Simulation summary

Task: estimate the HSE06 result for AgZnGaS3 (Cm).
Answer: calculated lowest direct bandgap 1.98 eV and bandgap calculated with spin–orbit coupling (SOC) 1.93 eV

Task: estimate the HSE06 result for Ba2Sr(BO3)2 (C2/m).
Answer: calculated lowest direct bandgap 5.33 eV

When Mg0.25Zn0.75O (alloy, wurtzite, P63mc) is measured, the band gap is 3.8 eV (film, 300 K, optical absorption).
Task: estimate the HSE06 result for MgZn3O4 (Cm).
Answer: calculated lowest direct bandgap 3.06 eV, density ρ 4.96 g/cc and decomposition energy (negative if stable) 19 meV per atom

Q: What does HSE06 give for NdMg2FeO6 (Pc) (remark: 4f levels left out)?
A: The calculated lowest direct bandgap is 2.60 eV.